First-principles data

DFT (r2SCAN) predicts that GeS2 (#33) has a highest zone-center phonon frequency of the computed cell of 419.7 cm-1.
DFT-PBEsol gives AgBSe2 (#122) a highest zone-center phonon frequency of the computed cell of 579.8 cm-1.
r2SCAN+D3(BJ) gives AlNaP2S3Se3 (#1) a highest zone-center phonon frequency of the computed cell of 550.0 cm-1 and an enthalpy of mixing ΔH_mix from the C2 end members NaAlP2Se6 and NaAlP2S6 of 6.031 meV/atom.
r2SCAN+D3(BJ) predicts that H4Hf2S3Se (#8) (remark: doubtful: the cell may not be fully relaxed) has a highest zone-center phonon frequency of the computed cell of 4360 cm-1.
EAM (force field) gives Ti2Co (I4/mcm) (remark: doubtful: it relaxed to a cell whose proportions differ from the given one's by over 8%) a highest zone-center phonon frequency of the computed cell of 340.9 cm-1.
r2SCAN+D3(BJ) gives Cl5IP3Rh3 (#157) a highest zone-center phonon frequency of the computed cell of 607.9 cm-1 and an enthalpy of mixing ΔH_mix from the P3m1 end members RhPCl2 and RhPI2 of 6.014 meV/atom.
DFT (r2SCAN) gives ordered Cs0.5Rb0.5K0.75Na0.25S (#42) a highest zone-center phonon frequency of the computed cell of 194.2 cm-1 and an enthalpy of mixing ΔH_mix from the P4mm end members CsRbNa2S2 and CsRbK2S2 of 11.59 meV/atom.
DFT (r2SCAN) predicts that BrCl3CsI2RbSn (#5) has a highest zone-center phonon frequency of the computed cell of 278.2 cm-1.
r2SCAN+D3(BJ) predicts that Bi2STe2 (#12) has a highest zone-center phonon frequency of the computed cell of 203.8 cm-1.
MACE-MPA-0 (machine-learned potential) gives ordered CsCuTe0.75Se0.25 (#8) a highest zone-center phonon frequency of the computed cell of 286.7 cm-1 and an enthalpy of mixing ΔH_mix from the Cmcm end members CsCuSe and CsCuTe of 6.565 meV/atom.
DFT (r2SCAN) gives ordered Al0.5In1.5S2Se (#8) a highest zone-center phonon frequency of the computed cell of 451.9 cm-1 and an enthalpy of mixing ΔH_mix from the I41md end members In2S2Se and Al2S2Se of -2.638 meV/atom.
DFT (r2SCAN) predicts that Ba2H2Se (#69) has a highest zone-center phonon frequency of the computed cell of 908.0 cm-1.
r2SCAN+D3(BJ) gives LaSe2Cl2 (C2/m) a highest zone-center phonon frequency of the computed cell of 340.6 cm-1.
rVV10 gives AuIS (#2) (remark: doubtful: it relaxed to a cell whose proportions differ from the given one's by over 8%) a highest zone-center phonon frequency of the computed cell of 358.8 cm-1.
DFT (r2SCAN) predicts that Ag2CoSnS4 (I-42m) (+0.8% biaxial strain in the (100) plane) has a highest zone-center phonon frequency of the computed cell of 342.8 cm-1, a maximum atom-resolved spin moment of 2.374 μ_B, a strain-induced change in total energy of 0.426 meV/atom and an average of the two in-plane principal stresses (tension taken as positive) of 0.384 GPa.
DFT (r2SCAN) predicts that CdTe (#160) has a highest zone-center phonon frequency of the computed cell of 150.1 cm-1.
hybrid DFT (HSE06) predicts that Ca3SeO6 (R-3) has a highest zone-center phonon frequency of the computed cell of 760.6 cm-1.
PET-OMAD-S (machine-learned potential) gives chalcopyrite-type Sb2SnZn a highest zone-center phonon frequency of the computed cell of 203.2 cm-1.
DFT (r2SCAN) gives Sr2CaGeO (P4/mmm) a highest zone-center phonon frequency of the computed cell of 383.7 cm-1.
DFT-PBEsol predicts that ordered In0.2Ga0.8P0.8Sb0.2 (#8) has a highest zone-center phonon frequency of the computed cell of 367.2 cm-1 and an enthalpy of mixing ΔH_mix from the Cm end members In5P4Sb and Ga5P4Sb of 6.543 meV/atom.
DFT (r2SCAN) predicts that CaCoOS (#36) (+3% shear deformation between [010] and [100]) has a highest zone-center phonon frequency of the computed cell of 646.1 cm-1, a maximum atom-resolved spin moment of 2.253 μ_B, a strain-induced change in total energy of 1.834 meV/atom and a tangential stress of 1.178 GPa. When unstrained CaCoOS (P63mc) is measured, the ordered moment is 2.72 μB (for Co, 8 K, neutron powder diffraction).
DFT-PBEsol predicts that Na2BaSrAs2 (P-4m2) has a highest zone-center phonon frequency of the computed cell of 176.7 cm-1 and an enthalpy of mixing ΔH_mix from the F-43m end members NaSrAs and NaBaAs of 5.201 meV/atom.
r2SCAN+D3(BJ) gives AsBrS (#11) a highest zone-center phonon frequency of the computed cell of 352.5 cm-1.
r2SCAN+D3(BJ) predicts that MgO4Y2 (#227) has a highest zone-center phonon frequency of the computed cell of 561.5 cm-1.